With LC-ωPBE, we obtain for Se in C2/c (-0.5% biaxial strain in the (001) plane) a calculated VBM–CBM gap of 6.7 eV. Experimentally, unstrained Se (hexagonal, P3121) has a band gap of 1.75 eV (approximate value, optical). Calculations on C10H14O4Pt in P-1 with HISS yield a calculated VBM–CBM gap of 4.1 eV. Calculations on silver lead tin oxide (Ag2PbSnO4) in No. 187 (under 6 GPa pressure) with DFT (r2SCAN) (remark: doubtful) yield a calculated VBM–CBM gap of 0.2 eV. Calculations on the W-Cr compound W5Cr4 in No. 139 with DFT (LDA) yield a calculated VBM–CBM gap of 0.0 eV. With PBEsol+DMFT, we obtain for VSn4S6Se4 in No. 156 a calculated VBM–CBM gap of 0.0 eV. With hybrid DFT (HSE06), we obtain for scrutinyite (PbO2) a calculated VBM–CBM gap of 0.2 eV. In the lab, PbO2 (β, P42/mnm) shows an optical gap of 1.7 eV. With GW (G₀W₀@PBE), we obtain for scandium oxide (Sc2O3) in No. 167 a calculated VBM–CBM gap of 6.4 eV. Measurements on Sc2O3 (Ia-3) find a band gap of 6.0 eV (approximate). With DFT (PBEsol), we obtain for AuIn2 in Pnma (-0.8% biaxial strain in the (100) plane) a calculated VBM–CBM gap of 0.0 eV. When unstrained AuIn2 (Fm-3m) is measured, the band gap is 0 eV (a metal, no gap).